Computed values

| Formula | Space group | System | Theory | Remark | Result | experimental value |
|---|---|---|---|---|---|---|
| Ba$_2$MgInZn$_2$Ga$_4$ | C222 | (001) plane strained biaxially by -1% | TASK | - | calculated bandgap energy 0.00 eV | - |
| CrSnO$_2$ | P6$_3$/mmc | - | PBEsol | - | VRH shear modulus G 54.65 GPa; VRH-averaged elastic modulus E 145.8 GPa; elastic tensor component C$_{11}$ 248.7 GPa; elastic tensor component C$_{12}$ 109.2 GPa; elastic tensor component C$_{13}$ 71.44 GPa; elastic tensor component C$_{33}$ 315.2 GPa | - |
| BeCdO2 | P-4m2 | - | r2SCAN | - | atomic volume 10.7 Å^3/atom | - |
| SrO2 | Cmcm | +2.25% uniaxial strain along [001], other dimensions held | r2SCAN+D3(BJ) | without LO-TO splitting | highest Γ-point phonon frequency 888 cm-1 | unstrained SrO2 (I4/mmm): highest zone-centre phonon 865 cm⁻¹ (powder, Raman) |